According to GGA-PBE, cubic perovskite LaFeO3 (2.5 GPa) (remark: doubtful: the k-mesh, or the interpolation on it, may be too coarse) has a cell volume per atom of 11.5 Å3/atom. Experiment gives LaFeO3 (Pnma) at ambient pressure a volume of 12.10 Å³/atom (50 K, diffraction).